Computed values

Formula	Space group	System	experiment	Method	Remark	Result
AgTeS	P1	-	-	PET-OMat-S (machine-learned potential)	-	ΔEf 0.04 eV per atom
SrSi2 (strontium silicide)	P6_3mc	in the BaSi2 lattice	-	optB88-vdW	-	electronic density of states near the Fermi level (within about 0.2 eV) 0.156 states/eV per atom
27R-SiC	R3m	-0.8% (0001) biaxial strain	unstrained SiC (cubic, F-43m): smallest direct gap 6.0 eV (300 K)	vdW-DF2	-	calculated minimum direct band gap 3.680 eV
NiAs-type TiS	-	-	-	PET-OMat-S (machine-learned potential)	without LO-TO splitting	highest-frequency Γ mode without LO–TO splitting 366 cm-1
γ-Ge3N4	-	uniaxially strained by +3% along [111], zero transverse strain	-	PBEsol+D3(BJ)	-	calculated E_gap 1.77 eV
Ba3As2Sb	P-62m	-	-	optB88-vdW	-	atomic volume 38.6 Å^3/atom
Sr3Ca3GeO8	C2/m	+3% (001) biaxial strain	-	DFT (r2SCAN)	-	E_strained − E_unstrained 18.18 meV atom⁻¹; half-trace of the in-plane stress tensor (compression negative) 5.880 GPa
Lu3ScB8 (lutetium scandium boride)	P6/mmm	+2% (11-20) biaxial strain	-	rev-vdW-DF2	-	electronic density of states near the Fermi level (within about 0.4 eV) 0.299 states/eV per atom; E_strained − E_unstrained 12.01 meV atom⁻¹; half-trace of the in-plane stress tensor (compression negative) 8.569 GPa
KPt2P2 (potassium platinum phosphide)	I4/mmm	-	-	PET-MAD-S 1.6 (machine-learned potential)	-	ΔEf -0.57 eV per atom
MgIn2	C2/c	-	-	PET-MAD-S 1.6 (machine-learned potential)	doubtful; without LO-TO splitting	highest-frequency Γ mode without LO–TO splitting 192 cm-1
AlB2-type VB2	-	-	volume 7.82 Å³/atom (diffraction)	SCAN	-	atomic volume 7.7 Å^3/atom
Ba4PIBr4	Cm	-	-	r2SCAN0	-	calculated E_gap 3.25 eV
Hf2WPd	P4/mmm	+1.5% uniaxial strain along [110]	-	rev-vdW-DF2	-	electronic density of states near the Fermi level (within about 0.2 eV) 0.681 states/eV per atom; Fermi velocity averaged over the Fermi surface 4.434 10⁵ m/s; E_strained − E_unstrained 2.432 meV atom⁻¹; uniaxial normal stress (compression negative) 2.780 GPa
CsSiTe3	P-1	-	-	r2SCAN-L	-	atomic volume 40.4 Å^3/atom
intermetallic CoNi3Al8	Pm-3m	-	-	hybrid DFT (HSE06)	-	atomic volume 14.9 Å^3/atom
ScGaWO6 (scandium gallium tungsten oxide)	P-31c	-	-	hybrid DFT (HSE06)	-	atomic volume 10.8 Å^3/atom